{"formula": "tetragonal In5Al2As7", "sg": "I-4m2, no. 119", "xc": "DFT (LDA)", "computed ε(lowest unoccupied) − ε(highest occupied) [eV]": 0.000}
{"formula": "tetragonal Co2PdNi(100) surface", "sg": "I-4m2, no. 119", "case": "7.3 Å film", "xc": "BLYP", "magnetic moment [μ_B/atom]": 1.19}
{"formula": "CaCu2Al", "sg": "R-3m", "case": "(11-20) surface, 12.6 Å film", "xc": "SOGGA", "remark": "doubtful: it includes the strain energy of another functional's geometry", "specific surface energy [J/m2]": 1.37}
{"formula": "monoclinic CaYO2Cl(010) surface", "sg": "C2/m, no. 12", "case": "3.9 Å film", "xc": "DFT-r2SCAN", "computed minimum direct band gap [eV]": 4.157}
{"formula": "monoclinic KYGeS4", "sg": "P2_1, no. 4", "case": "S-site P (site 3 of 4), 1 in 16", "xc": "DFT-HSE06", "unit cell dimension a [Å]": 6.547, "cell parameter along the b axis [Å]": 6.583, "unit-cell parameter c [Å]": 8.840, "average distance from the dopant atom to the nearest neighboring atom [Å]": 2.269, "volumetric strain based on volume per atom [%]": 0.253}
{"formula": "orthorhombic Co3IrAlGa3", "sg": "Pmmm, no. 47", "xc": "DFT-PBEsol", "mean density of states in a window of roughly ±0.4 eV centred on E_F [states/eV per atom]": 0.516, "VRH shear modulus G [GPa]": 86.71, "E_Hill [GPa]": 228.8, "maximum zone-centre phonon frequency ω_max of the modelled cell [1/cm]": 337.6, "mixing enthalpy with respect to Pmmm Co3IrAl4 and Pmmm Co3IrGa4 [meV per atom]": 12.11, "ν (Hill average)": 0.319}
{"formula": "Nb2CSe2", "sg": "R-3m", "xc": "rVV10", "E_f [eV/atom]": -0.76}
{"formula": "orthorhombic Mg4La2IrRh(010) surface", "sg": "Amm2, no. 38", "case": "8.3 Å film", "xc": "DFT-PBEsol", "electron work function [eV]": 3.30}
{"formula": "SrLa2Ag", "sg": "P4mm", "xc": "DFT-HSE06", "remark": "doubtful: it includes the strain energy of another functional's geometry", "E_f [eV/atom]": -0.08}
{"formula": "tetragonal vanadyl molybdate", "sg": "P4/n, no. 85", "measured": "ordered moment 0.41 μB (for V, 2 K, neutron powder diffraction)", "xc": "r2SCAN+rVV10", "maximum local spin moment [μ_B]": 0.961}
{"formula": "tetragonal MgY4Te5(100) surface", "sg": "I4/m, no. 87", "case": "9.6 Å film", "xc": "HISS", "remark": "doubtful: it includes the strain energy of another functional's geometry", "specific surface energy [J/m2]": 0.48}
{"formula": "hexagonal MoCr2(10-10) surface", "sg": "P6_3/mmc, no. 194", "case": "12.4 Å film", "xc": "DFT-HSE06", "remark": "doubtful: it includes the strain energy of another functional's geometry", "specific surface energy [J/m2]": 3.20}
{"formula": "triclinic Ge10Si5C", "sg": "P1, no. 1", "case": "neutral Ge vacancy defect (site 4 of 10), 32-atom cell", "xc": "r2SCAN+SOC", "mean density of states in a window of roughly ±0.4 eV centred on E_F [states/eV per atom]": 0.124}
{"formula": "orthorhombic SrAu3Sn3", "sg": "Pmmn, no. 59", "xc": "DFT-PBEsol", "remark": "without LO-TO splitting", "ω_max(Γ) [1/cm]": 146}
{"formula": "rhombohedral In2Ga5As6Sb", "sg": "R3m, no. 160", "case": "neutral antisite Ga on the As sublattice (site 4 of 6), 42-atom cell, from the pure elements", "xc": "r2SCAN+D4", "remark": "doubtful: it includes the strain energy of another functional's geometry", "defect formation enthalpy ΔH_f [eV]": 2.12}
{"formula": "trigonal AgAl", "sg": "P3m1, no. 156", "case": "Al-site Zn (site 1 of 3), 8.33% Zn", "xc": "DFT (LDA)", "mean density of states in a window of roughly ±0.4 eV centred on E_F [states/eV per atom]": 0.310}
{"formula": "rhombohedral Sr2RhGa(11-20) surface", "sg": "R3m, no. 160", "case": "6.4 Å film", "xc": "DFT-HSE06", "computed E_g [eV]": 0.00}
{"formula": "Sn3S2Se4", "case": "neutral Sn vacancy (next to 1 S and 5 Se) in a sheet, 27-atom cell", "xc": "DFT (LDA)", "E_vac − E_CBM [eV]": 5.15}
{"formula": "monoclinic LaNiO3(010) surface", "sg": "C2/c, no. 15", "case": "8.2 Å film", "xc": "DFT-PBEsol", "mean nearest-neighbour (NN) spacing [Å]": 1.978, "slab thickness d between the centres of the outermost atoms [Å]": 7.454, "smallest interatomic separation [Å]": 1.832}
{"formula": "tetragonal MgHf4N5(110) surface", "sg": "I4/m, no. 87", "case": "10.0 Å film", "xc": "DFT-HSE06", "mean density of states in a window of roughly ±0.2 eV centred on E_F [states/eV per atom]": 0.309}
{"formula": "orthorhombic In2Al2NP3", "sg": "Pmm2, no. 25", "case": "neutral Al vacancy defect, 32-atom cell", "xc": "DFT-PBEsol", "remark": "doubtful", "total spin moment m_s of the cell [μ_B]": 0.942}
{"formula": "orthorhombic NbRu3Ni2Al4(010) surface", "sg": "Amm2, no. 38", "case": "8.4 Å film", "xc": "HISS", "remark": "doubtful: it includes the strain energy of another functional's geometry", "specific surface energy [J/m2]": 2.43}
{"formula": "MgV2O4", "sg": "I41/amd", "case": "Ta substituting for Mg, 1 in 4", "xc": "DFT-HSE06", "remark": "not the ground state", "spin polarization near the Fermi level [%]": 99.58, "total spin moment m_s of the cell [μ_B]": 19, "maximum local spin moment [μ_B]": 1.991}
{"formula": "rhombohedral MgB(11-20) surface", "sg": "R-3m, no. 166", "case": "9.4 Å film", "xc": "DFT-r2SCAN", "mean nearest-neighbour (NN) spacing [Å]": 2.055, "slab thickness d between the centres of the outermost atoms [Å]": 8.126, "smallest interatomic separation [Å]": 1.602}
{"formula": "tetragonal Ti3TaCo8", "sg": "P-4m2, no. 115", "case": "Ti-site Zr (next to 12 Co, 2 Ta and 2 Ti), 1 in 6", "xc": "DFT-r2SCAN", "remark": "doubtful", "mean density of states in a window of roughly ±0.4 eV centred on E_F [states/eV per atom]": 1.089, "spin polarization near the Fermi level [%]": -18.41, "total spin moment m_s of the cell [μ_B]": 18.03, "maximum local spin moment [μ_B]": 1.539}
{"formula": "tetragonal Cd2HgS2Te(100) surface", "sg": "I-4m2, no. 119", "case": "8.6 Å film", "xc": "DFT (LDA)", "E_vac − E_CBM [eV]": 4.75}
{"formula": "ZrNb2Mo2", "sg": "Cmcm", "case": "(001) surface, 4.7 Å film", "xc": "HSE03", "computed E_g [eV]": 0.00}
{"formula": "tetragonal AgAl6", "sg": "I4/mmm, no. 139", "case": "neutral Al vacancy defect (site 1 of 3), 35-atom cell", "xc": "DFT-r2SCAN", "remark": "doubtful", "mean density of states in a window of roughly ±0.4 eV centred on E_F [states/eV per atom]": 0.307}
{"formula": "spinel GeCu2O4", "sg": "I41/amd", "case": "Cl substituting for O, 1 in 16", "xc": "SevenNet-0 (machine-learned potential)", "remark": "doubtful: it relaxed to a cell whose proportions differ from the given one's by over 8%", "substitution energy E_sub [eV]": 1.23}
{"formula": "monoclinic NiPS", "sg": "P2_1/c, no. 14", "xc": "DFT-r2SCAN", "E_f [eV/atom]": -0.43}
{"formula": "rhombohedral GeCr2VSe6", "sg": "R3, no. 146", "xc": "DFT-r2SCAN", "mean density of states in a window of roughly ±0.4 eV centred on E_F [states/eV per atom]": 0.331, "spin polarization near the Fermi level [%]": 37.99, "maximum local spin moment [μ_B]": 3.049}
{"formula": "rhombohedral ordered Mg0.75Zn0.25InAsSe", "sg": "R3m, no. 160", "xc": "PET-OMat-S (machine-learned potential)", "second-order elastic constant C44 [GPa]": 18.14, "maximum zone-centre phonon frequency ω_max of the modelled cell [1/cm]": 279.6, "mixing enthalpy with respect to R3m ZnInAsSe and R3m MgInAsSe [meV per atom]": 1.547, "ν (Hill average)": 0.301, "polycrystalline longitudinal elastic wave velocity v_l [km/s]": 4.093, "polycrystalline transverse sound velocity [km/s]": 2.184}